Simulation summary

| compound | symmetry | system | functional | volume [Å³/atom] | observed |
|---|---|---|---|---|---|
| Ti₅Sn₃ | P6₃/mcm, #193 | - | LDA | 18.0 | volume 19.13 Å³/atom (diffraction) |
| Ba9Nb10O30 | P-1 | - | HSE06 | 13.7 | - |
| NiRh4Ge2 | Pnma | - | r²SCAN | 13.4 | - |
| CuInGeSe₄ | I-4, #82 | - | r2SCAN+rVV10 | 25.1 | - |
| FeNi₇ | Fm-3m, #225 | - | r²SCAN | 10.7 | - |
| ordered Ga₀.₀₆₂₅Al₁.₉₃₇₅SiTe | P2, #3 | - | HSEsol | 25.9 | - |
| W₂NiB₂ | Immm, #71 | - | r²SCAN | 10.2 | - |
| ordered Cd₀.₂Zn₀.₈O | I-4m2, #119 | - | r²SCAN | 12.6 | - |
| KAg₂SbS₄ | I-42m, #121 | - | r2SCAN+rVV10 | 24.6 | volume 25.01 Å³/atom (diffraction) |
| alpha-Sb₂Te₃ | - | non-spin-polarized | r²SCAN | 34.2 | Sb2Te3 (R-3m): volume 31.97 Å³/atom (302 K, diffraction) |
| MgAuZn₂ | I4/mmm, #139 | - | PBEsol | 15.5 | - |
| GeSb₂Se₄ | R-3m, #166 | - | r2SCAN+rVV10 | 25.6 | - |